Computed values

According to r²SCAN, the sodium manganese oxide Na2Mn2O3 [P43212, tetragonal] has a magnetic moment of 0.0 μB per atom.
According to GGA-PBE, ordered Ge0.25Si0.75 [Cm, monoclinic] ([001] axis strained uniaxially by -1%) has a longest distance from Ge to its first shell of neighbours of 2.483 Å and a mean transverse strain of 0.172 %.
According to PET-OMat-S (machine-learned potential), ordered Ta0.875Nb0.125C [C2/m, monoclinic] has a volume of 11 Å³ per atom.
According to GGA-PBEsol, the titanium silicide TiSi [F-43m, cubic] (under an applied pressure of 12 GPa) has a lattice constant a of 5.449 Å, a density of 3.118 g/cm³, a mean distance to the nearest neighbour of 2.360 Å and a mean distance from the Ti site to its 4 nearest neighbours of 2.360 Å. Experimentally, TiSi (orthorhombic, Pnma) at ambient pressure has a density of 4.24 g/cm³.
At the GGA-PBEsol level, the niobium cobalt nickel silicide Nb3Co2NiSi3 [P3m1, trigonal] (lattice fixed to that of V3Co2NiSi3) shows a density of states within about 0.2 eV of the Fermi level of 0.508 states/eV per atom.
According to r2SCANh, HgV2P4O14 [P-1, triclinic] has a largest spin moment on one atom of 1.860 μB.
According to CHGNet 0.3.0 (machine-learned potential), GeSi15 [Amm2] (+1.5% biaxial strain in the (010) plane) has an energy relative to the unstrained cell of 2.762 meV/atom and a mean in-plane stress, positive in tension of 1.374 GPa.
According to CHGNet 0.3.0 (machine-learned potential), intermetallic RuFe2Ni [P4/mmm, tetragonal] ([001] axis strained uniaxially by +3%) has a volume of 12 Å³ per atom.
At the PBE+D4 level, In6Al2N7As [Cm, monoclinic] (applied [001]–[010] shear of +2.25%) shows a density of states within about 0.4 eV of the Fermi level of 0.059 states/eV per atom.
According to PET-OMAD-S (machine-learned potential), high quartz (SiO2) (-3% (11-20) biaxial strain) has a volume of 13 Å³ per atom. In the lab, unstrained SiO2 (P6222) shows a volume of 13.23 Å³/atom (diffraction).
According to r²SCAN, AgCu2Sn [Pmm2] has a volume of 16 Å³ per atom.
According to PET-OMat-S (machine-learned potential), the ruthenium cobalt nickel silicide RuCo2NiSi8 [Pmmm, orthorhombic] (+0.75% (001) biaxial strain) has a volume of 14 Å³ per atom.